Calculated properties

Formula & System & Theory & N(E) within ~0.4 eV of E_F [states/eV per atom] & max. atomic spin moment m_s [μB] & experiment \\
\hline
eta-trimanganese dinitride & (001) plane strained biaxially by +3% & TM & 0.391 & 3.536 & unstrained Mn3N2 (I4/mmm): ordered moment = 3.4 μB (for Mn, 11 K, neutron powder diffraction) \\